First-principles data

When AgAuBi (space group F$\bar{4}$3m, cubic) is calculated with DFT (r2SCAN), the volume is 24.2 Å³/atom. We ran DFT (r2SCAN) on BaBiO$_3$ (space group R3, rhombohedral) and found that its volume is 18.2 Å³/atom. Measurements on BaBiO3 (C2/m) find a volume of 16.51 Å³/atom (diffraction). When AuBr$_6$Cu$_2$Tl$_2$ (space group P$\bar{1}$, triclinic) is calculated with r2SCAN+rVV10, the volume is 27.2 Å³/atom. We ran DFT (r2SCAN) on KCuTiSeS2 (space group P21/m) and found that its volume is 21.4 Å³/atom. When AgPdZn$_5$ (space group Imma, orthorhombic) is calculated with DFT (r2SCAN), the volume is 15.5 Å³/atom. When FeNb$_6$Ni (space group I4/mmm, tetragonal) is calculated with DFT (r2SCAN), the volume is 16.4 Å³/atom. We ran DFT (r2SCAN) on SrY3Ru (space group Pmma) and found that its volume is 32.7 Å³/atom. When AlFePd$_{14}$ (space group P4/mmm, tetragonal) is calculated with DFT (r2SCAN), the volume is 14.7 Å³/atom. We ran DFT (r2SCAN) on Bi$_4$NiPd$_2$ (space group C2/m, monoclinic) and found that its volume is 23.4 Å³/atom. When Cu2InCrO4 (space group P-3m1) is calculated with r2SCAN+U, the volume is 12.3 Å³/atom. We ran DFT (r2SCAN) on naquite (FeSi) and found that its volume is 11.0 Å³/atom. We ran DFT (r2SCAN) on Ba$_4$InSn$_3$ (space group Pmm2, orthorhombic) and found that its volume is 40.5 Å³/atom.